Computed values

HfZrV2O8 (C222, No. 21) by DFT (PBEsol) → largest spin moment on one atom 0.843 μB
MgCoO2 (Pmn2_1, No. 31) by DFT (PBEsol) → largest spin moment on one atom 2.497 μB
Ba2TiRuO6 (P4/mmm), -0.5% biaxial strain in the (001) plane by DFT (PBE) (remark: doubtful) → largest spin moment on one atom 0.392 μB
NaHgCrF6 (P4_2nm, No. 102) by r2SCAN meta-GGA → largest spin moment on one atom 2.870 μB
CeLaZn4 (Imm2, No. 44), +0.75% biaxial strain in the (001) plane by DFT (PBEsol) → largest spin moment on one atom 0.345 μB, energy relative to the unstrained cell 0.475 meV/atom, mean in-plane stress, positive in tension 0.581 GPa
Li2Cr3TeO8 (R-3m, No. 166), +1.5% biaxial strain in the (10-10) plane by DFT (PBEsol) → largest spin moment on one atom 2.674 μB, energy relative to the unstrained cell 3.404 meV/atom, mean in-plane stress, positive in tension 3.614 GPa
AuCrSiO4 (Pnma, No. 62) by PBE+U → largest spin moment on one atom 2.950 μB
YMnNi (Pnma, No. 62) by DFT (PBE) → largest spin moment on one atom 3.380 μB
Li3MnNi2O6 (C2/m, No. 12) by PBE+U → largest spin moment on one atom 3.150 μB
BiSbCr2O6 (R3, No. 146) by HSE06 hybrid DFT → largest spin moment on one atom 2.912 μB
Sr2LaRuO6 (R-3) by LDA (VWN) → largest spin moment on one atom 1.751 μB
SrY2CoO5 (Immm, No. 71), +2.4% biaxial strain in the (001) plane, other dimensions held by DFT (PBEsol) (remark: doubtful: the k-mesh, or the interpolation on it, may be too coarse) → largest spin moment on one atom 1.787 μB
CrCo4Si2 (Pnma, No. 62) by DFT (PBE) → largest spin moment on one atom 1.900 μB
RuPO3, sheet by r2SCAN meta-GGA → largest spin moment on one atom 0.000 μB
RuFeCTe (Pmn2_1, No. 31) by HSE06 hybrid DFT → largest spin moment on one atom 2.575 μB
WVO4 (Pnc2, No. 30) by DFT (PBEsol) (remark: doubtful) → largest spin moment on one atom 1.376 μB
α-NaMnO2 by HSE06 hybrid DFT (remark: not the ground state; doubtful: differences from other cells or methods may come from unequal k-meshes, smearings or other settings) → largest spin moment on one atom 3.328 μB; vs experimental value: ordered moment = 2.92 μB (for Mn, neutron powder diffraction)
Ni2VP2O9 (I4cm, No. 108) by PBE+U → largest spin moment on one atom 1.810 μB
RbGdHgSe3 (Cmcm, No. 63) by PBE+U → largest spin moment on one atom 6.870 μB
MnNiCl4 (Cmmm, No. 65), +1.5% shear strain between [001] and [010] by PBEsol+U → largest spin moment on one atom 4.579 μB
ilmenite TiNiO3 (R-3, No. 148) by DFT (PBEsol) (remark: doubtful) → largest spin moment on one atom 1.485 μB; vs experimental value: ordered moment = 2.25 μB (powder, for Ni, neutron diffraction)
FeScO3 (R32, No. 155), on the lattice of FeGaO3 by r2SCAN meta-GGA → largest spin moment on one atom 3.716 μB; vs experimental value: unstrained FeScO3 (R3c): ordered moment = 3.71 μB (for Fe, roughly, at 5 K)
NaV4O10 (C2/m, No. 12) by r2SCAN meta-GGA → largest spin moment on one atom 0.410 μB
Y3Mn6NiC2 (P6_3/mmc, No. 194) by DFT (PBE) → largest spin moment on one atom 2.130 μB